Computed values

Within revTPSS, AuScZn2 in Fm-3m is found to have a mean density of states in a window of roughly ±0.2 eV centred on EF of 0.295 states/eV per atom and an average band velocity magnitude at EF of 6.682 10⁵ m/s.

HfTi2N3 in P-3m1 was studied in TPSS, where its mean density of states in a window of roughly ±0.2 eV centred on EF equals 0.357 states/eV per atom.

Within PBEsol, Gd2 N3 Ti1 in Immm, no. 71 (biaxial ε∥ = -2%, (100) plane) is found to have a mean density of states in a window of roughly ±0.2 eV centred on EF of 0.286 states/eV per atom, a spin polarization ratio near the Fermi energy of -27.74 %, a highest spin moment of any atom of 6.746 Bohr magnetons, an E(ε) − E(0) of 13.37 meV atom⁻¹ and an avg. in-plane stress (+ = tension) of -8.409 GPa.

S1 Te1 W1 in P3m1, no. 156 (same cell size and shape as HfSTe) was studied in LDA (VWN) (remark: doubtful), where its mean density of states in a window of roughly ±0.2 eV centred on EF equals 0.531 states/eV per atom.

Measurements on Mn2Sb (Cu2Sb type, P4/nmm) find an ordered moment of 3.87 μB (for Mn, M(II) site). Mn2Sb in P4/nmm (spins alternating (100) planes) was studied in PBE, where its mean density of states in a window of roughly ±0.2 eV centred on EF equals 0.928 states/eV per atom and its highest spin moment of any atom equals 2.734 Bohr magnetons.

A two-dimensional structure of As1 Mn2 P1 Se6 (same cell size and shape as Mn₂AsPS₆) was studied in PBEsol (remark: doubtful: a control may not isolate what it is meant to, or may not be quite as described), where its mean density of states in a window of roughly ±0.2 eV centred on EF equals 0.563 states/eV per atom, its spin polarization ratio near the Fermi energy equals -73.66 % and its highest spin moment of any atom equals 2.182 Bohr magnetons.

Within AM05, Cr1 Mo1 N5 Ti3 in I4mm, no. 107 (remark: not the ground state) is found to have a mean density of states in a window of roughly ±0.2 eV centred on EF of 0.445 states/eV per atom, a spin polarization ratio near the Fermi energy of -3.23 % and a highest spin moment of any atom of 2.207 Bohr magnetons.

AlB2-type ScB₂ (pressure: 3 GPa) was studied in r2SCAN, where its mean density of states in a window of roughly ±0.2 eV centred on EF equals 0.276 states/eV per atom and its average band velocity magnitude at EF equals 6.353 10⁵ m/s.

Within r2SCAN, S5 Ta1 V1 in Pm, no. 6 is found to have a mean density of states in a window of roughly ±0.2 eV centred on EF of 0.385 states/eV per atom.

PtRhCo2 in P2/m was studied in r2SCAN, where its mean density of states in a window of roughly ±0.2 eV centred on EF equals 0.811 states/eV per atom, its average band velocity magnitude at EF equals 3.946 10⁵ m/s, its spin polarization ratio near the Fermi energy equals -56.44 % and its highest spin moment of any atom equals 2.133 Bohr magnetons.

Cl4 Cu1 I2 Sr2 in I4/mmm, no. 139 (pressure: 3 GPa) was studied in r2SCAN+SOC, where its mean density of states in a window of roughly ±0.2 eV centred on EF equals 0.251 states/eV per atom.

C2 Ta1 W1 in R-3m, no. 166 was studied in PBEsol, where its mean density of states in a window of roughly ±0.2 eV centred on EF equals 0.381 states/eV per atom and its average band velocity magnitude at EF equals 7.343 10⁵ m/s.

Within PBEsol+SOC, Cr3Si-type Nb₃Os (uniaxial strain ε = +2% along [001]) is found to have a mean density of states in a window of roughly ±0.2 eV centred on EF of 0.707 states/eV per atom.

Nb1 S3 Se1 W1 in P3m1, no. 156 was studied in PBE+D3(BJ), where its mean density of states in a window of roughly ±0.2 eV centred on EF equals 0.450 states/eV per atom.

antifluorite Mg₂Pb (same cell size and shape as Mg₂Sn) was studied in LDA (remark: doubtful), where its mean density of states in a window of roughly ±0.2 eV centred on EF equals 0.061 states/eV per atom.

Within optB88-vdW, Nb1 O6 Pb2 Ru1 in P4/mmm, no. 123 (pressure: 1.5 GPa) is found to have a mean density of states in a window of roughly ±0.2 eV centred on EF of 0.346 states/eV per atom, a spin polarization ratio near the Fermi energy of -3.45 % and a highest spin moment of any atom of 0.307 Bohr magnetons.

Measurements on unstrained NiO (Fm-3m) find an ordered moment of 2 μB (for Ni, bulk). Within LDA, NiO in Fm-3m (+1.5% biaxial strain in the (001) plane) (remark: not the ground state) is found to have a mean density of states in a window of roughly ±0.2 eV centred on EF of 0.971 states/eV per atom, an average band velocity magnitude at EF of 4.054 10⁵ m/s, a highest spin moment of any atom of 0.001 Bohr magnetons and a spin polarization ratio near the Fermi energy of -12.40 %.

When Fe1 H1 O2 (Pnma) is measured, the ordered moment is 3.64 μB (for Fe, at 65 K, by neutron diffraction, on a powder). Fe1 H1 O2 in Cmcm, no. 63 (relaxed from Cmcm) was studied in PBE, where its mean density of states in a window of roughly ±0.2 eV centred on EF equals 0.528 states/eV per atom, its spin polarization ratio near the Fermi energy equals -46.28 % and its highest spin moment of any atom equals 3.697 Bohr magnetons.

Co6 Fe1 Mn1 in P4/mmm, no. 123 was studied in BLYP, where its mean density of states in a window of roughly ±0.2 eV centred on EF equals 1.479 states/eV per atom, its spin polarization ratio near the Fermi energy equals -20.35 % and its highest spin moment of any atom equals 2.591 Bohr magnetons.

Within PBE, As4 C1 Mo1 V4 in P3m1, no. 156 is found to have a mean density of states in a window of roughly ±0.2 eV centred on EF of 0.501 states/eV per atom.

C3 Pb1 Si3 Sn1 in P3m1, no. 156 was studied in rev-vdW-DF2 (remark: doubtful: the k-mesh, or the interpolation on it, may be too coarse), where its mean density of states in a window of roughly ±0.2 eV centred on EF equals 0.230 states/eV per atom.

Ag2 Ga1 Pt1 in F-43m, no. 216 was studied in vdW-DF-cx, where its mean density of states in a window of roughly ±0.2 eV centred on EF equals 0.343 states/eV per atom and its average band velocity magnitude at EF equals 10.12 10⁵ m/s.

Within PBE, Ge1 Mo1 Si1 in Cmcm, no. 63 (biaxial ε∥ = +1%, (010) plane) (remark: doubtful) is found to have a mean density of states in a window of roughly ±0.2 eV centred on EF of 0.132 states/eV per atom.

Within LDA, Al1 C1 N4 Nb4 in R3m, no. 160 (pressure: 7.5 GPa) is found to have a mean density of states in a window of roughly ±0.2 eV centred on EF of 0.268 states/eV per atom.

Within PBE, Al1 Co2 Ga1 in P4/mmm, no. 123 (uniaxial strain ε = +2% along [110]) is found to have a mean density of states in a window of roughly ±0.2 eV centred on EF of 0.570 states/eV per atom, an average band velocity magnitude at EF of 2.377 10⁵ m/s, an E(ε) − E(0) of 3.613 meV atom⁻¹ and a σ (uniaxial, tension positive) of 4.793 GPa.

A two-dimensional structure of Se2 Te2 V1 W1 was studied in PBEsol, where its mean density of states in a window of roughly ±0.2 eV centred on EF equals 0.490 states/eV per atom.

Within PBE, HfTi2IrSi4 in Pm (-3% biaxial strain in the (001) plane) is found to have a mean density of states in a window of roughly ±0.2 eV centred on EF of 0.476 states/eV per atom.

Within r2SCAN, Cu3 Ni3 Sb2 in P-4m2, no. 115 is found to have a mean density of states in a window of roughly ±0.2 eV centred on EF of 0.482 states/eV per atom.

Ru2 Sc3 in P6₃/m, no. 176 was studied in r2SCAN (remark: doubtful), where its mean density of states in a window of roughly ±0.2 eV centred on EF equals 0.448 states/eV per atom.

Pt1 S1 Se1 in C2/m, no. 12 (-2.4% biaxial strain parallel to (001), zero out-of-plane strain) was studied in PBE+D3(BJ) (remark: doubtful), where its mean density of states in a window of roughly ±0.2 eV centred on EF equals 0.160 states/eV per atom.

Within r2SCAN, Ga2Al2N3Sb in Pm (-2.25% biaxial strain in the (001) plane) is found to have a mean density of states in a window of roughly ±0.2 eV centred on EF of 0.080 states/eV per atom.

Within PW91, Mn1 Na2 O4 Zn1 in P-6m2, no. 187 is found to have a mean density of states in a window of roughly ±0.2 eV centred on EF of 0.540 states/eV per atom.